GGA-PBE predicts that Y2MgGa2 in P4/mbm, #127 has a D_calc of 4.83 g/cm^3, an E_compound − E_competing phases of 8 meV/atom, a cohesive energy of 3.60 eV/atom and a density of states at the Fermi energy of 0.66 per eV per atom.

HSE06 hybrid DFT predicts that Na5O(OH)3 in Cm, #8 has a calculated E_gap of 3.03 eV.

GGA-PBE predicts that Ba2Rh9B6 in P6/mmm has an atomic volume of 14.5 Å³/atom.

r2SCAN meta-GGA predicts that ZnAl3As4 in P63mc, #186 has a magnetization M of 0.00 μB/atom.

HSE06 hybrid DFT gives DyLuS3 in Pnma, #62 a K_HSE06 of 87 GPa, a shear modulus calculated with the HSE06 hybrid functional of 48 GPa and an elastic modulus E at the HSE06 level of 121 GPa.

PET-MAD predicts that a (130)-oriented surface of Nb3GaN in Cmcm, #63 has an E_TS for N2 dissociation (relaxed and evaluated with an ML potential) of -0.41 eV, a machine learning force field (MLFF) energy of nondissociative N2 adsorption at MLFF-relaxed geometries of -1.39 eV and a co-adsorption energy of neighbouring N2 fragments from a machine-learning interatomic potential at its own optimised geometries of -3.13 eV.

r2SCAN meta-GGA gives a (210)-oriented surface of LaMgSn in Pnma, #62 a work function Φ of 3.66 eV.

Our DFT code (PBEsol) gives ZrO2: monoclinic ZrO2 with 2 Cl and 1 F added, and 2 O removed, in charge state +1, structure d01b66 an E − E_initial of -1.60 eV.

GGA-PBE gives YAuGe in P63mc a magnetization M of 0.00 μB/atom.

r²SCAN+rVV10 predicts that Na2PdP2 in Cmcm, #63 has a calculated E_gap of 0.38 eV.

optB86b-vdW predicts that PbOF in P2/c, #13 has an E_form of -1.62 eV/atom.

RPBE predicts that Pt/Ir/Ru(0001) at −1.5% strain, 300 °C, 10000 Pa has a lowest swap energy with the first subsurface layer of 0.76 eV, an O + H reaction barrier of 0.61 eV and an activation barrier for OH + H of 0.24 eV.

r2SCAN meta-GGA gives PbO2 (plumbic oxide) in P-3m1, #164 a magnetization M of 0.00 μB/atom.

Our DFT code (PBEsol) gives Al2O3: α-Al2O3 with 1 Hf, 2 O and 1 H added, and 1 Al removed, in charge state +2, structure e82878 an E − E_initial of -0.57 eV.

GGA-PBE predicts that a (110)-oriented surface of L12 Hf3Al (a different cut) has a surface energy σ of 1.99 J m-2.

r2SCAN meta-GGA gives IrPtGe in Pnma, #62 an E_form of -0.30 eV/atom.

Quantum ESPRESSO (PBE, equivalent core) gives a surface of H3C–Si–O–Si(NH)–NH2 dimers a 2p core-level shift (CLS) of the left silicon atom of 1.36 eV and a Si 2p CLS (right atom) of 1.88 eV.

r2SCAN meta-GGA gives YFeC2 in Amm2, #38 a magnetization M of 0.00 μB/atom.

GGA-PBE predicts that BaSi2 (barium silicide) in P6/mmm, #191 has an atomic volume of 25.3 Å³/atom. Experimentally, it has a volume of 26.87 Å³/atom (diffraction).

VASP (PBEsol, Makov-Payne) predicts that threefold F beside Ti in HfO2 at Δμ(O) = −3 eV has a thermal ionization energy of the first trapped electron of 1.13 eV, a first-electron relaxation energy of 0.801 eV and an E_bind of 0.0506 eV.

GGA-PBE predicts that AcO in Fm-3m has an atomic volume of 19.5 Å³/atom.

DFT-LDA gives BaAu2 in P6/mmm, #191 (compare: mixture) a volume V calculated within the local density approximation (LDA) of 26.14 Å³/atom and a LDA-calculated formation enthalpy ΔH_f at 0 K of -0.691 eV/atom. As measured, it has a volume of 27.44 Å³/atom (diffraction).

r2SCAN meta-GGA gives PbHfO3 in Pbam a D_calc of 10.22 g/cm^3, an E_compound − E_competing phases of 19 meV/atom and a cohesive energy of 6.30 eV/atom.

r2SCAN meta-GGA predicts that CaNd2Pd2 in C2/m, #12 has an E_form of -0.64 eV/atom.